HSE run on tetragonal F3Hg2Rb (P4/mmm) finished: computed bandgap energy = 1.74 eV
HSE run on RbPbI3 (Pnma) finished: computed bandgap energy = 3.12 eV
r²SCAN+rVV10 run on MnBeAs (P4/nmm) finished: computed bandgap energy = 0.00 eV
DD-r²SCANH with spin-orbit coupling run on Sr2B2O5 (P-1) finished: computed bandgap energy = 7.82 eV
HSE run on cristobalite-type boron phosphate finished: computed bandgap energy = 9.48 eV
r²SCAN+rVV10 run on rhombohedral Br6NiV2 (R-3) finished: computed bandgap energy = 0.84 eV
HSE run on trigonal Al2Ge2Sr (P-3m1) finished: computed bandgap energy = 0.00 eV
DD-r²SCANH with spin-orbit coupling run on monoclinic Li2LuO4Sc (P2/c) finished: computed bandgap energy = 7.24 eV
r²SCAN run on orthorhombic Fe2NiPt2 (Imm2) finished: computed bandgap energy = 0.00 eV
GW (G0W0 from r²SCAN) run on orthorhombic BrCdF (Pmmn) finished: computed bandgap energy = 4.41 eV
HSE run on RbKGe2Cl6 (P21) finished: computed bandgap energy = 4.50 eV
r²SCAN run on hexagonal RhSnTh (P-62m) finished: computed bandgap energy = 0.00 eV
PBE0 run on MgSn(BO3)2 (R-3) finished: computed bandgap energy = 6.67 eV
r²SCAN run on triclinic Li4O5W (P-1) finished: computed bandgap energy = 3.98 eV [expt.: optical gap = 4.12 eV (powder, absorption onset in UV-Vis diffuse reflectance)]
GGA-PBE run on tetragonal Al2CuSiSr (I4mm) finished: computed bandgap energy = 0.00 eV
HSE run on orthorhombic K2NiP2 (Cmcm) finished: computed bandgap energy = 1.81 eV